K4BaU3O12 (Im-3m): calculated and measured properties

Volume: calculated: r²SCAN+rVV10 17 Å³/atom; r²SCAN 17.18 Å³/atom | measured: 16.59 Å³/atom (diffraction)
Lattice constant a: calculated: PBEsol 8.785 Å | measured: 8.723 Å (diffraction)